Simulation summary

We ran PET-OMat-S (machine-learned potential) on dilithium peroxide (LiO) (P6̄m2, #187) (+1.5% shear strain between [0001] and [11-20]) and found that its elastic strain energy is 0.039 meV atom⁻¹ and its τ is 0.089 GPa. We ran r2SCAN on Pd₃PtS₄ (Fmmm, #69) and found that its polycrystalline transverse sound velocity is 1.863 km/s and its θ_D from the mean sound velocity is 236.2 K. We ran PBEsol on K₄NiS₈Sb₂ (P1̄, #2) (remark: doubtful) and found that its hole effective mass (harmonic mean over directions) is 3.145 m_e. When ClN₃Pb (P2₁/m, #11) (+0.8% uniaxial strain along [001]) is calculated with PBEsol, the atomic volume is 17 Å3/atom. When ordered W₀.₅Mo₀.₅Se₂ (Cm, #8) (at 6 GPa) is calculated with HSE06+D3, the theoretical minimum direct band gap is 1.743 eV. Measurements on W0.5Mo0.5Se2 (alloy, P63/mmc) at ambient pressure find a smallest direct gap of 1.6 eV (80 K, reflectance). When AgCu (P6₃/mmc, #194) is calculated with r2SCAN, the electronic density of states near the Fermi level (within about 0.2 eV) is 0.266 states/eV per atom and the ⟨v_F⟩ is 8.514 10⁵ m/s. When HfRu₂Si₂ (I4/mmm, #139) is calculated with PBEsol, the resistivity–mean free path product in the basal plane is 15.73 10⁻¹⁶ Ω m², the (ρλ)_c is 10.19 10⁻¹⁶ Ω m², the VRH Poisson's ratio is 0.325, the v_L (polycrystal) is 5.797 km/s, the polycrystalline transverse sound velocity is 2.954 km/s and the θ_D from the mean sound velocity is 398.2 K. When AgMg₄Pd (P4/mmm, #123) is calculated with r2SCAN, the electronic density of states near the Fermi level (within about 0.2 eV) is 0.329 states/eV per atom, the ħω_p (directional average) is 7.367 eV, the ħω_p,ab is 7.436 eV, the intraband plasma frequency ω_p (E ∥ c) is 7.227 eV, the directionally averaged resistivity–mean free path product is 10.38 10⁻¹⁶ Ω m² and the resistivity–mean free path product in the basal plane is 9.949 10⁻¹⁶ Ω m². When GaMoNbSc (P4mm, #99) (+0.5% biaxial strain in the (110) plane) is calculated with HISS, the theoretical E_g is 0.0 eV. When Al₂Sc₃Zn (P4/mmm, #123) (+1.5% biaxial strain in the (110) plane) is calculated with HSE06, the atomic volume is 20 Å3/atom. When ordered Mg₀.₅Cd₀.₅SnP₂ (I4̄, #82) is calculated with r2SCAN, the softest optical mode frequency at q = 0 (negative if unstable) is 72.53 cm^-1, the average high-frequency dielectric constant is 9.223 and the orientationally averaged refractive index in the long-wavelength limit is 3.037. When Li₃Sb₂Y (P3̄m1, #164) is calculated with MS2, the atomic volume is 21 Å3/atom.